crystal  symmetry  system  theory  volume per atom [Å^3/atom]  expt.
hexagonal Rh3TlSn2  P6/mmm, #191  -  DFT-r2SCAN  20  -
tetragonal ZrH (zirconium monohydride)  P4/nmm, #129  -  vdW-DF3-opt2  13  ZrH (P42/mmc): volume = 13.01 Å³/atom (diffraction)
orthorhombic CrVO4 (chromium vanadate)  Cmmm, #65  -  DFT-r2SCAN  10  CrVO4 (Cmcm): volume = 11.38 Å³/atom (diffraction)
monoclinic Bi2O2(C4O4)  C2/m, #12  -  r2SCAN+rVV10  13  -
defect chalcopyrite CdAl2S4  I-4  -  DFT-r2SCAN  23  volume = 22.82 Å³/atom (diffraction)
orthorhombic Lu2Ir2B  Immm, #71  -  DFT-PBEsol  17  -
hexagonal MgZr(CN2)3  P6_322, #182  -  DFT-r2SCAN  14  -
TiH3  Fm-3m  -  DFT-r2SCAN  6  -
rhombohedral cesium lead fluoride  -  -  DFT-r2SCAN  22  volume = 21.84 Å³/atom (diffraction)
rhombohedral LiPtH  R-3m, #166  -  DFT-r2SCAN  10  -
monoclinic Cs2GeTeS2  C2/m, #12  -  r2SCAN+rVV10  37  -
CsPbBiSe3  P3m1  no spin  r2SCAN+rVV10  32  -
cubic Rb2TlBiO3  P2_13, #198  -  r2SCAN+rVV10  23  -
SnWO4  C2/c  -  DFT-HSE06  15  SnWO4 (Pnna): volume = 13.65 Å³/atom (diffraction)
Nb2Sb3S4Cl  P-6m2  -  vdW-DF-cx  21  -
SrBeF4  Pna21  -  DFT-r2SCAN  12  -